Calculations on yttrium incorporated on the lanthanum sublattice in BLaNRh (No. 129) (1 in 8) with PBEsol yield a substitution energy of -0.12 eV.
Calculations on GaRh2Sc4 (No. 166) with r2SCAN yield a ΔE_f of -0.78 eV per atom.
With HSE06, we obtain for 3R-AgAlO2 a lattice constant a of 2.888 Å, a c-axis lattice parameter of 18.33 Å, a ρ_calc of 6.279 g cm⁻³, an avg. NN distance r_NN of 1.966 Å and an average bond length from Ag to its 2 closest atoms of 2.102 Å. In the lab, it shows a = 2.89, c = 18.27 Å.
With LDA, we obtain for the neutral thallium vacancy (9-fold site) in Cl5FeTl3 (No. 69) (36-atom cell, from the pure elements) (remark: doubtful: it includes the strain energy of another functional's geometry) a formation energy of 0.91 eV.
Calculations on the (100) face of AgAl2CuTe4 (No. 121) (6.1 Å film) with HSE06 yield a computed minimum vertical band gap of 1.480 eV.
With HSE06, we obtain for As substituting for S (10-fold site) in Sr2Sb2O2S3 (C2/m) (1 in 9) a computed largest eigenvalue gap in the neighborhood of the Fermi level of 1.540 eV and a computed HOMO-LUMO gap of 0.000 eV. As measured, undoped Sr2Sb2O2S3 (P21/c) has a band gap of 2.44 eV (powder, diffuse reflectance).
With BEEF-vdW, we obtain for the (110) face of AgAu2Zn (No. 123) (4.2 Å film) a computed bandgap of 0.00 eV.
Calculations on antimony incorporated on the selenium sublattice (site 2 of 3) in Cd5HgSSe5 (No. 146) (1 in 20) with LDA yield a cell spin magnetic moment of 0.941 μB and a maximum spin magnetic moment on a single atom of 0.176 μB.